DFT results

β-Ti3Au | r2SCAN (remark: without LO-TO splitting) | highest-frequency Γ mode without LO–TO splitting 317 1/cm
orthorhombic ordered Ta0.5Nb0.5 in Cmmm | WC | average DOS within approximately ±0.2 eV of the Fermi level 1.387 states/eV per atom | avg. Fermi velocity v_F 5.438 10⁵ m/s
orthorhombic ordered In0.2Ga0.2Al0.6As in Imm2 | PET-MAD-S 1.6 (machine-learned potential) | formation enthalpy -0.52 eV per atom
ferruccite (sodium fluoroborate), +1% (001) biaxial strain | PET-OMat-S (machine-learned potential) | total energy per atom referenced to zero strain 0.381 meV atom⁻¹ | direction-averaged in-plane stress σ_ip (positive for tension) 0.471 GPa
orthorhombic Pb2SnTiO6 in Imm2 | HSE06 | computed E_g (direct) 4.166 eV
monoclinic Sc2GeSiO7 in Cm, +1.6% (010) biaxial strain | PBE | direction-averaged hole mass m_h (harmonic mean) 2.457 m_0 | total energy per atom referenced to zero strain 4.070 meV atom⁻¹ | direction-averaged in-plane stress σ_ip (positive for tension) 3.455 GPa
hexagonal CaZnGeAs2 in P-6m2 | rev-vdW-DF2 | formation enthalpy -0.42 eV per atom
monoclinic Pb3GeTeSe3 in Cm | MACE-MPA-0 (machine-learned potential) | V/N 31.1 A^3/atom
orthorhombic Mg14SnSb in Amm2, -1.2% (001) biaxial strain | PBEsol | V/N 22.4 A^3/atom
rhombohedral aluminium chloride in R-3, using the FeCl3 cell parameters | HSE06 | computed E_g (direct) 6.285 eV
rhombohedral PbCdS2 in R3m | HSE06@PBE | computed bandgap energy 1.69 eV
trigonal TiW3C2N2 in P3m1, under uniaxial strain of -0.8% in the [1-100] direction | PBEsol | average DOS within approximately ±0.2 eV of the Fermi level 0.358 states/eV per atom | total energy per atom referenced to zero strain 1.172 meV atom⁻¹ | longitudinal stress in uniaxial tension (+) or compression (−) -4.404 GPa
M'-type yttrium tantalate, under uniaxial strain of +1.6% in the [100] direction, other dimensions fixed | PBE | direction-averaged hole mass m_h (harmonic mean) 2.250 m_0 | total energy per atom referenced to zero strain 2.584 meV atom⁻¹ | longitudinal stress in uniaxial tension (+) or compression (−) 4.475 GPa
Ba2HgZnO4 in P2, +4.5% biaxial strain in the (100) plane, other dimensions held | PBE | mean nearest-neighbour (NN) spacing 2.186 angstrom | smallest first-neighbour distance of barium 2.611 angstrom | maximum first-shell Ba–neighbour separation r_max 2.865 angstrom
tetragonal hafnia, -1% (110) biaxial strain | CHGNet 0.3.0+D3(BJ) (machine-learned potential) | V/N 11.0 A^3/atom; vs observed: unstrained HfO2 (P21/c): volume 11.53 Å³/atom (diffraction)
rhombohedral LiAgF2 in R-3m, under uniaxial strain of -3% in the [1-100] direction, other dimensions fixed | PBE | electron effective mass 1.05 m_0
HfTiSi2O8 in I-4m2, -2.4% biaxial strain in the (001) plane | PET-OMat-S (machine-learned potential) | V/N 10.2 A^3/atom
orthorhombic ordered Hf0.25Zr0.75O2 in Pmm2, under uniaxial strain of -2.4% in the [010] direction | RPBE | direction-averaged hole mass m_h (harmonic mean) 1.186 m_0
BaPbNb2O6 in P4/mmm, on the lattice of BaPbTi2O6 | vdW-DF-C09 (remark: doubtful) | average DOS within approximately ±0.2 eV of the Fermi level 0.260 states/eV per atom
tetragonal ordered In0.5Ga0.5S in P4/mmm | LDA (remark: without LO-TO splitting) | highest-frequency Γ mode without LO–TO splitting 256 1/cm
rhombohedral YSc6N7 in R-3m, -0.5% (0001) biaxial strain | PET-OMat-S (machine-learned potential) | V/N 11.9 A^3/atom
tetragonal Hf4CoP in P4/mcc | PBE | unit-cell parameter a 6.347 angstrom | lattice parameter c 5.344 angstrom
low cristobalite (silica), [110]–[001] shear strain: +0.75% | PBE | computed bandgap energy 5.62 eV; vs observed: unstrained SiO2 (phase not stated): band gap 9.0 eV (300 K)
cubic Mn4Ni3Pd in Im-3m | AM05 (remark: doubtful: it includes the strain energy of another functional's geometry) | formation enthalpy 0.07 eV per atom